BEEF-vdW run on BiScSe3 [P2_1/m, No. 11], (100) surface plane, 13.0 Å film (remark: doubtful: it includes the strain energy of another functional's geometry) finished: surface energy = 0.5 J/m²
r2SCAN run on InB5P3As3 [Cm], Si substituting for As (next to 3 B and 1 In), 1 in 9 finished: lattice constant a = 11.46 Å, lattice constant b = 3.350 Å, lattice constant c = 9.999 Å, mean distance from the doped site to its 4 nearest neighbours = 2.181 Å, change in volume per atom = -0.708 %
HSE06 run on PtNi7Ge8 [Cm], Fe substituting for Ni (site 4 of 5), 1 in 14 finished: density of states within about 0.4 eV of the Fermi level = 0.213 states/eV per atom
r2SCAN run on Li4N6Si2Sr3 [C2/m, No. 12] finished: calculated widest gap near the Fermi level = 2.544 eV, calculated gap between filled and empty levels = 2.544 eV
r2SCAN run on β-MoNi4 finished: volume = 11 Å³ per atom [experiment: volume 11.66 Å³/atom (diffraction)]
r2SCAN+D3(BJ)-ATM run on Cu2O4Sc [I4_1/a, No. 88], neutral Cu vacancy, 28-atom cell finished: density of states within about 0.4 eV of the Fermi level = 0.207 states/eV per atom, spin polarisation near the Fermi level = 29.63 %, net spin moment of the cell = 0.901 μB, largest spin moment on one atom = 0.335 μB
PBEsol run on TiW7 [P4/mmm, No. 123], Hf substitutional on Ti, 1 in 4 finished: substitution energy = 0.6 eV
HSE06 run on AlPtTa [F-43m, No. 216], (110) surface plane, 6.4 Å film finished: calculated band gap = 0.0 eV
PBEsol run on LaIrAl2 [Cmcm], (001) surface, 7.3 Å film finished: surface energy = 1.5 J/m²
HISS run on LuScNi2Ga4 [Amm2] finished: calculated band gap = 0.0 eV
PBEsol run on Al3NiPt2 [P-4m2, No. 115], Pd substitutional on Pt, 1 in 8 finished: substitution energy = 0.7 eV
BEEF-vdW run on RuSb3Zr5 [P6_3/mcm, No. 193], Ge substitutional on Sb, 1 in 12 (remark: doubtful: it includes the strain energy of another functional's geometry) finished: substitution energy = -0.2 eV
r2SCAN run on ScY2Zn [P4mm, No. 99] finished: energy of formation = -0.2 eV per atom
PBEsol run on CSi13 [Imm2, No. 44], neutral Si vacancy (site 4 of 7), 28-atom cell (remark: doubtful) finished: net spin moment of the cell = 0.227 μB, largest spin moment on one atom = 0.017 μB
BEEF-vdW run on HgMnTe2 [R-3m, No. 166], (11-20) surface plane, 7.6 Å film finished: net moment = 0.8 μB per atom
r2SCAN+D4 run on AsLa2Te [R3m, No. 160] finished: density of states within about 0.4 eV of the Fermi level = 0.506 states/eV per atom
HSE06 run on Ti6CrMn3Ir2 [Amm2] finished: calculated band gap = 0.0 eV
LDA run on MoSe5Te3VW2 [Pm, No. 6] finished: calculated band gap = 0.0 eV
rev-vdW-DF2 run on stannous bromide [P-3m1, No. 164], two-dimensional (2D) nanosheet, 1 layer finished: ionization potential = 6.7 eV
r2SCAN run on CsF5Pb2 [I4/mmm, No. 139], neutral F vacancy (2-fold site), 32-atom cell finished: net spin moment of the cell = 1 μB
PBEsol run on Cs2I5Li3 [C2/m, No. 12] finished: bulk modulus = 12 GPa
PBEsol run on HgMgP4PbSi [I-4, No. 82] finished: energy of formation = -0.1 eV per atom
DD-RSH-CAM run on yttrium orthophosphate [P6_222, No. 180] finished: calculated band gap = 9.3 eV [experiment: YPO4 (I41/amd): optical gap 8.55 eV (powder, 7 K, exciton peak in VUV luminescence excitation spectrum)]
PBEsol run on AlNiPdRh [F-43m, No. 216] finished: elastic constant C12 = 195.3 GPa, elastic constant C44 = 124.2 GPa, largest spin moment on one atom = 0.548 μB, Poisson's ratio (Hill average) = 0.369